{"compound": "ScAgS₂", "space_group": "C2, #5", "method": "hybrid DFT (HSE06)", "calculated energy band gap [eV]": 1.93}
{"compound": "KScS2", "space_group": "R-3m", "method": "DFT-PBEsol", "remark": "without LO-TO splitting", "maximum zone-center phonon frequency (no LO-TO splitting) [1/cm]": 331}
{"compound": "InGa₂B₂Bi₅", "space_group": "R3m, #160", "method": "optB88-vdW", "electronic density of states near the Fermi level (within about 0.2 eV) [states/eV per atom]": 0.190}
{"compound": "MnZnSn₂O₆", "space_group": "R3, #146", "method": "DFT (r2SCAN)", "ΔHf [eV atom⁻¹]": -1.80}
{"compound": "Ti3S", "space_group": "R-3c", "method": "MS1", "ΔHf [eV atom⁻¹]": -0.58}
{"compound": "TaVGe₂Si₂", "space_group": "Amm2, #38", "method": "hybrid DFT (HSE06)", "electronic density of states near the Fermi level (within about 0.2 eV) [states/eV per atom]": 0.298}
{"compound": "H₃SBr", "space_group": "R3m, #160", "system": "+3% uniaxial strain along [1-100]", "method": "PBEsol+D4", "V/N [Å^3/atom]": 14.3}
{"compound": "RbO₄Cl", "space_group": "I4̄2m, #121", "system": "on the lattice of KO4Cl", "method": "DFT (r2SCAN)", "calculated energy band gap [eV]": 6.74}
{"compound": "RbIrF₆", "space_group": "R3̄m, #166", "method": "DFT (r2SCAN)", "density [g cm⁻³]": 4.973, "mean nearest-neighbor separation [Å]": 2.021, "lattice constant a [Å]": 7.763, "unit-cell parameter c [Å]": 7.516, "Rb-site bond length averaged over the 12 nearest neighbours [Å]": 3.013}
{"compound": "Al₅P₂Sb₃", "space_group": "I4̄m2, #119", "method": "HISS", "calculated minimum direct band gap [eV]": 1.621}
{"compound": "MgCd₄S₅", "space_group": "R3m, #160", "system": "-2.4% biaxial strain in the (11-20) plane", "method": "hybrid DFT (HSE06)", "remark": "without LO-TO splitting", "maximum zone-center phonon frequency (no LO-TO splitting) [1/cm]": 384}
{"compound": "21R-SiC", "method": "DFT-PBEsol", "V/N [Å^3/atom]": 10.3, "measured": "SiC (P3m1): volume 10.34 Å³/atom (diffraction)"}